First-principles data

According to DFT-PBEsol, orthorhombic sulfate of potash has a volume of 15.4 Å3/atom. As measured, K2SO4 (Pnma) has a volume of 15.17 Å³/atom (50 K, diffraction). According to HSEsol, pyrite-type NiSe2 (space group Pa-3) has an E$_{form}$ of -0.55 eV/atom. Measurements on it find a formation enthalpy of -0.376 eV/atom (298 K). According to revPBE+D3, C15 Co$_{2}$Hf has a volume of 13.1 Å3/atom. Experimentally, it has a volume of 13.68 Å³/atom (diffraction). At the r²SCAN+D4 level, 1T-CrTe2 (space group P-3m1) shows a spin moment of chromium of 2.96 μB. According to DFT (LDA), α-thallium metal has a single-crystal elastic constant C33 of 67.3 GPa, a single-crystal elastic constant C44 of 9.3 GPa and a single-crystal elastic constant C66 of 3.6 GPa. In the lab, it shows a C33 of 52.8 GPa (hexagonal, single crystal, 298 K, adiabatic), a C44 of 7.26 GPa (single crystal, 300 K) and a C66 of 2.7 GPa (hexagonal, single crystal, 298 K). At the DFT-PBE level, defect chalcopyrite mercury indium selenide shows an a-axis lattice constant of 6.013 angstrom and a c-axis lattice parameter of 11.803 angstrom. Experiment gives it a = 5.764, c = 11.8 Å. At the DFT-PBEsol level, eta-TiNi3 (space group P63/mmc) shows an E$_{form}$ of -0.51 eV/atom. Experiment gives it a formation enthalpy of -140 kJ/mol, or -0.36 eV/atom (DO24). At the DFT-PBEsol level, double perovskite AlCa$_{2}$O$_{6}$Ta shows a volume of 11.0 Å3/atom. At the DFT-PBE level, monoclinic tin hexaselenohypodiphosphate (space group P2$_{1}$/c) shows a calculated smallest direct gap of 1.41 eV. Experimentally, it has a band gap of 1.73 eV (single crystal). According to rVV10, BeAlSiO4(OH) (space group P21/c) has an a-axis lattice constant of 4.678 angstrom, a lattice parameter b of 14.473 angstrom, a c-axis lattice parameter of 4.832 angstrom and a β angle of 100.32 degrees. In the lab, BeAlSiO4(OH) (P21/c) shows c = 4.633 Å (euclase, monoclinic, single crystal, 300 K, P21/a setting, single-crystal XRD, on the paper's own axes). According to r²SCAN0, C16 Zr2Ni (space group I4/mcm) has an a-axis lattice constant of 6.381 angstrom and a c-axis lattice parameter of 5.477 angstrom. In experiments on it, a = 6.509, c = 5.259 Å (303 K, powder XRD). According to r²SCAN+rVV10, KTP-type KTA has an a-axis lattice constant of 13.076 angstrom, a lattice parameter b of 6.555 angstrom and a c-axis lattice parameter of 10.734 angstrom. In experiments on it, a = 13.138, b = 6.582, c = 10.787 Å (diffraction, on the paper's own axes). At the DFT (LDA) level, double perovskite strontium yttrium tantalate shows an electronic part of the relative permittivity (ε$_{el}$) of 4.44. According to HSEsol, orthorhombic cesium lead tribromide (remark: of the electrons alone, at long wavelengths) has an index of refraction of 2.01 and a Δn of 0.0350. According to revTPSS, B1 yttrium monosulphide has an a-axis lattice constant of 5.514 angstrom. When it is measured, a = 5.487 Å (diffraction). According to r²SCANh, monoclinic Ba$_{2}$ClCsS$_{4}$Sn (space group P2$_{1}$/c) has a calculated smallest direct gap of 3.82 eV.